SiPBr (Pmn2_1) was studied in r²SCAN+D4, where its average volume per atom equals 24.8 A^3/atom.
Zr3Cd (P4/mmm) was studied in DFT (r2SCAN), where its average volume per atom equals 22.6 A^3/atom.
Within DFT (r2SCAN), SrTc2P2 (I4/mmm) is found to have an average volume per atom of 18.7 A^3/atom.
Within hybrid DFT (HSE06), ZnGeO3 (R-3c) is found to have an average volume per atom of 9.4 A^3/atom.
NiLaC2 (Cc) was studied in DFT (r2SCAN), where its average volume per atom equals 13.8 A^3/atom.
Al9Co3Y2 (Cmcm) was studied in DFT (r2SCAN), where its average volume per atom equals 15.5 A^3/atom. In experiments on it, the volume is 15.83 Å³/atom (diffraction).
Within r²SCAN+rVV10, BeRbP (P6_3/mmc) is found to have an average volume per atom of 22.2 A^3/atom.
LaLi2P2 (I4/mmm) was studied in DFT (r2SCAN), where its average volume per atom equals 18.0 A^3/atom.